First-principles data

AgNiCoO4 (Pna2_1, No. 33), temperature: 300 by HSE06 -> HSE06 κph(300 K) along the crystallographic c axis from the Peierls–Boltzmann equation 8.23 W/mK
In2C3Te3 (P3m1), temperature: 300 by HSE06+D3 -> HSE06 κph(300 K) along the crystallographic c axis from the Peierls–Boltzmann equation 0.58 W/mK
cristobalite-like BPO4, temperature: 300 by HSE06 -> HSE06 κph(300 K) along the crystallographic c axis from the Peierls–Boltzmann equation 43.59 W/mK
Sr2CeHfO6 (P21/c), temperature: 300 by HSE06 -> HSE06 κph(300 K) along the crystallographic c axis from the Peierls–Boltzmann equation 3.25 W/mK
LaPtSb (F-43m), temperature: 300 by HSE06 -> HSE06 κph(300 K) along the crystallographic c axis from the Peierls–Boltzmann equation 1.23 W/mK
layered LiCoO2 (R-3m, No. 166), temperature: 300 by HSE06 -> HSE06 κph(300 K) along the crystallographic c axis from the Peierls–Boltzmann equation 7.57 W/mK [expt.: thermal conductivity 4 W/(m K) (polycrystal, 280 K, steady-state)]
antifluorite Na2O, temperature: 300, grain: 20 by HSE06 -> HSE06 κph(300 K) along the crystallographic c axis from the Peierls–Boltzmann equation 9.18 W/mK
kyanite (Al2SiO5), temperature: 300 by HSE06 -> HSE06 κph(300 K) along the crystallographic c axis from the Peierls–Boltzmann equation 23.05 W/mK [expt.: thermal conductivity 14.2 W/(m K) (kyanite, polycrystal, 298 K)]